Simulation summary

Zr₄C₃P [R-3m] / PET-OMat-S (machine-learned potential) / bulk modulus: 187 GPa
Sn₂ZrS₄Te₂ [P-3m1], -1.5% axial strain in the [11-20] direction / r²SCAN+rVV10 / mean transverse strain: 0.443 %
B₂PAs [R3m], (10-10)-plane biaxial strain: +2.4% / PBEsol / electron effective mass: 0.30 electron masses
TiNb₃S₆Se₂ [R-3m] / WC / density of states within about 0.4 eV of the Fermi level: 0.511 states/eV per atom
Ni₄AgGa [Cmmm] / MACE-MPA-0 (machine-learned potential) / bulk modulus: 159 GPa
V₂CrIr₉ [P4/mmm] / MACE-MPA-0 (machine-learned potential) / formation energy: -0.39 eV per atom
Li₂SnGeS₄ [Cm] / HSE06 / lattice constant a: 8.301 Å / lattice constant b: 9.168 Å / lattice constant c: 5.950 Å / density: 3.208 g/cm³ / mean distance to the nearest neighbour: 2.334 Å / β of the conventional cell: 130.3 °
InGaZnO₄ [R3m], under biaxial strain of +3% in the (11-20) plane, other dimensions fixed / r²SCAN / mean distance to the nearest neighbour: 2.028 Å / shortest distance from In to its first shell of neighbours: 2.221 Å / longest distance from In to its first shell of neighbours: 2.253 Å
Pd2CuSn [P4/mmm], at 2 GPa / r²SCAN (remark: without LO-TO splitting) / highest zone-center phonon: 206 cm⁻¹
ScZn₂Ga [Cmcm], at the lattice parameters of YZn₂Ga / r²SCAN / mean distance to the nearest neighbour: 2.678 Å / mean distance from the Sc site to its 17 nearest neighbours: 3.240 Å
PdTeBr [C2/m] / r²SCAN+rVV10 / volume: 26.3 Å³ per atom
BaCF [C2/m] / PBEsol / calculated smallest direct gap: 3.347 eV
V₃In [P4/mmm] / vdW-DF2 (remark: without LO-TO splitting) / highest zone-center phonon: 269 cm⁻¹
Nb₂Co₇ [C2/m] / PBEsol / shortest distance from Co to its first shell of neighbours: 2.253 Å / longest distance from Co to its first shell of neighbours: 2.734 Å
TbRu₂CP [Cmcm] / PBEsol / volume: 14.3 Å³ per atom
MnAl₃ [P4₂/mnm], (001)-plane biaxial strain: +0.8% / r²SCAN / calculated band gap: 0.00 eV; vs measured: unstrained MnAl3 (phase not stated): band gap = 0 eV (metallic, no gap)
BaCuSO [Pmmm], +1.5% axial strain in the [001] direction / HSE06 / density of states within about 0.2 eV of the Fermi level: 0.220 states/eV per atom / mean Fermi velocity: 6.784 10⁵ m/s / energy relative to the unstrained cell: 0.658 meV/atom / uniaxial stress, positive in tension: 0.715 GPa
Pd₆InSb [P4/mmm] / PET-OMAD-S (machine-learned potential) / volume: 15.7 Å³ per atom
ordered GaAs₀.₄Sb₀.₆ [R3m] / r²SCAN+D3(BJ) / calculated band gap: 0.00 eV
Ti₆CoPd [I4/mmm] / r²SCAN+rVV10 / density of states within about 0.2 eV of the Fermi level: 1.124 states/eV per atom
Cu₃NiSe₂S₂ [Cmm2] / WC (remark: doubtful: it includes the strain energy of another functional's geometry) / formation energy: -0.15 eV per atom
CaGa₄O₇ [C2/c] / WC / calculated band gap: 2.67 eV
GaVO₄ [Cmcm] / HSE06 / formation energy: -2.23 eV per atom
HfZrSbP [P-6m2], on the lattice of HfZrAsP / rSCAN / density of states within about 0.2 eV of the Fermi level: 0.206 states/eV per atom
AlAu7 [P2/m] / EAM (force field) / volume: 17.0 Å³ per atom
BaVS₃ [Pm-3m], at 4 GPa / PBEsol (remark: doubtful) / largest spin moment on one atom: 0.280 μB
TaNiGe [P4/nmm] / PBEsol+DMFT / largest lasting moment of a d shell in the paramagnet: 0.107 μB / largest instantaneous moment of a d shell: 0.984 μB / mass enhancement of the quasiparticles: 1.202
Cu₃Ni [P4/mmm] / vdW-DF-cx / density of states within about 0.2 eV of the Fermi level: 0.582 states/eV per atom / mean Fermi velocity: 4.836 10⁵ m/s
LaCrGe₃ [P6₃/mmc] / PBE / largest spin moment on one atom: 1.530 μB; vs measured: ordered moment = 1.4 μB (hexagonal perovskite, for Cr, 5 K, neutron powder diffraction)
VCu₂Ge [I4/mmm], +1% axial strain in the [110] direction / r²SCAN / lattice constant a: 3.604 Å / lattice constant c: 7.996 Å / density: 8.015 g/cm³ / mean distance to the nearest neighbour: 2.537 Å / shortest distance from Ge to its first shell of neighbours: 2.537 Å / longest distance from Ge to its first shell of neighbours: 2.691 Å
Pt₅Ti₂Al₇ [Cmmm] / PET-OMat-S (machine-learned potential) / volume: 15.0 Å³ per atom
In3AlP3As [Amm2] / BEEF-vdW / formation energy: -0.28 eV per atom